Simulation summary

According to PBEsol, HfNbSi2C4 (space group P3m1) (-1.5% uniaxial strain along [0001]) has a lattice parameter along the a axis of 3.282 Å, a c-axis lattice parameter of 21.45 Å, a crystallographic density Dx of 6.234 g/cm3, a mean NN distance of 1.946 Å, a smallest first-neighbour distance of hafnium of 2.064 Å and a longest Hf bond length in the first coordination shell of 2.258 Å.
At the PBEsol+D3(BJ) level, AgAlSSe (space group Cc) (-0.75% biaxial strain in the (010) plane) shows a harmonic average of the effective mass of holes over crystal directions of 0.491 m_e.
According to PBEsol, Zn2HfSnO6 (space group R3) ((0001) plane strained biaxially by +1%) (remark: doubtful) has an ε⊥ (normal to the (0001) plane) of -0.948 %.
According to PBE0, ordered InTe0.5S0.5 (space group Fmmm) has a calculated bandgap energy of 0.90 eV.
According to PBEsol, rock-salt TiN (space group Fm-3m) (under 12 GPa) has a DOS(EF) of 0.391 states/eV per atom and a Fermi-surface average of vF of 7.591 10⁵ m/s.
According to PBEsol, SnMoS4 (space group P-6m2) ((0001) plane strained biaxially by -0.75%) (remark: doubtful: the gap is so narrow that the bands may be crossed or inverted) has a calculated bandgap energy of 0.07 eV.
At the PET-OMAD-S (machine-learned potential) level, AgPd2AuIn2 (space group P3m1) shows a volume of 17.0 Å³/atom.
According to PBE, a 2D sheet of ordered WSe1.5Te0.5 (-1% in-plane biaxial strain) has a mean NN distance of 2.572 Å, a thickness between the outermost atoms of 3.592 Å, a smallest first-neighbour distance of tellurium of 2.720 Å and a longest Te bond length in the first coordination shell of 2.721 Å.
According to revTPSS, Al2Cu3 (space group R-3m) (in the Co2Cu3 lattice) has a calculated bandgap energy of 0.00 eV. In the lab, unstrained Al2Cu3 (δ) shows a band gap of 0 eV (metallic, no gap).
According to PBEsol, hexagonal ZnSe (remark: without LO-TO splitting) has a highest phonon wavenumber at q = 0 (without LO–TO splitting) of 213 1/cm. When ZnSe (zinc blende, F-43m) is measured, the highest zone-centre phonon is 205 cm⁻¹ (powder, 300 K, Raman scattering).
At the SevenNet-0 (machine-learned potential) level, PbCaHf2O6 (space group Pmm2) shows a lowest zone-centre optic mode frequency (negative when imaginary) of -111.5 1/cm.
According to r2SCAN, ordered Mg0.5Zn0.5Se (space group P3m1) (remark: without LO-TO splitting) has a highest phonon wavenumber at q = 0 (without LO–TO splitting) of 294 1/cm.
At the HSE06@PBE level, SiGe (space group P3m1) (+1% uniaxial strain along [1-100]) shows a calculated bandgap energy of 0.82 eV. In experiments on Si0.5Ge0.5 (alloy, amorphous), the optical gap is 1.43 eV (film, hydrogenated a-Si,Ge:H, about 50 at.% Ge, magnetron sputtered, Tauc plot).
At the MACE-MPA-0 (machine-learned potential) level, RhCuAl2 (space group P4/mmm) shows a volume of 13.3 Å³/atom.
According to r2SCAN, TiO2 (space group P6222) has an average electron effective mass of 1.21 m_e. Experimentally, TiO2 (anatase, I41/amd) has an electron mass of 1 m_e (smallest effective mass, slightly oxygen-deficient).
According to MACE-MPA-0 (machine-learned potential), ordered Li2HgSi0.5Ge0.5O4 (space group Pm) has a lowest zone-centre optic mode frequency (negative when imaginary) of 49.69 1/cm.
According to SevenNet-l3i5 (machine-learned potential), BaSnO2S (space group P4/mmm) (at 1.5 GPa) has a volume of 18.2 Å³/atom.
At the PET-OMAD-S (machine-learned potential) level, polar orthorhombic ZrO2 ((001) plane strained biaxially by +1%) shows a lowest zone-centre optic mode frequency (negative when imaginary) of 111.5 1/cm.
At the GFN1-xTB (tight binding) level, ordered Ge0.1875Si0.8125 (space group Cm) ((001) plane strained biaxially by +1.6%) shows a calculated bandgap energy of 0.31 eV.
According to PET-OMat-S (machine-learned potential), BaNi2As2 (space group C2/m) ((001) plane strained biaxially by +1.6%) has a strain-induced change in total energy of 2.999 meV per atom and a mean in-plane stress (negative in compression) of 1.528 GPa.
According to r2SCAN, Hg5S2Se2Te (space group I-4m2) has a volume of 29.3 Å³/atom.
According to PBE, cubic perovskite PbHfO3 (remark: doubtful; without LO-TO splitting) has a highest phonon wavenumber at q = 0 (without LO–TO splitting) of 560 1/cm.
At the SevenNet-0+D3(BJ) (machine-learned potential) level, Hf3S4Se2 (space group P-3m1) shows a lowest zone-centre optic mode frequency (negative when imaginary) of 21.60 1/cm.
At the r²SCAN+rVV10 level, ordered Sn0.625Ge0.375O (space group Imm2) ((001) plane strained biaxially by +2.25%) shows an average electron effective mass of 0.27 m_e.
At the PBEsol level, Li2NbAsO6 (space group R3) (remark: doubtful) shows a harmonic average of the effective mass of holes over crystal directions of 2.775 m_e.
According to PBE, Zn5SSe2Te2 (space group R3m) has a crystallographic density Dx of 5.086 g/cm3, a mean NN distance of 2.487 Å, a lattice parameter along the a axis of 4.148 Å, a c-axis lattice parameter of 50.76 Å and a mean bond length between the Zn site and its 4 nearest neighbours of 2.542 Å.
According to LDA, 4H-ZnS has a lowest zone-centre optic mode frequency (negative when imaginary) of 49.59 1/cm.
According to LDA, SrSe (space group Fm-3m) (strained +2.4% in shear between [001] and [110]) has a calculated bandgap energy of 1.82 eV. When unstrained SrSe (NaCl type, Fm-3m) is measured, the optical gap is 3.73 eV (300 K, absorption edge).
According to PBE+D3(BJ), MgSnO2 (space group P4mm) (under 2 GPa) has a volume of 15.9 Å³/atom.
At the HSE06 level, CrMnO4 (space group Cmmm) (uniaxial strain ε = -2.25% along [100]) shows a magnetic moment per atom of 0.17 μB/atom. When unstrained Mn0.5Cr0.5O2 (alloy, orthorhombically distorted rutile, CaCl2 type, Pnnm) is measured, the saturation moment per atom is 0.107 μB.
According to PBEsol, TiSi2O6 (space group C2) (+1% biaxial strain parallel to (100), zero out-of-plane strain) has a static dielectric constant of 5.5.
According to MACE-MPA-0 (machine-learned potential), Hf2PtNiSi2 (space group P21/m) (remark: without LO-TO splitting) has a highest phonon wavenumber at q = 0 (without LO–TO splitting) of 353 1/cm.